First-principles data

Cs3Cu2HgF9 (P-3m1, no. 164); r2SCAN; volume per atom: 15.9 Å^3/atom
YAg2Ga2 (P4/nmm, no. 129); r2SCAN; volume per atom: 19.7 Å^3/atom
Sn3O2F2 (Pnma, no. 62); r2SCAN+rVV10; volume per atom: 20.0 Å^3/atom
FeNi (P-3m1, no. 164); r2SCAN; volume per atom: 11.2 Å^3/atom; vs expt.: FeNi (P4/mmm): volume 11.49 Å³/atom (diffraction)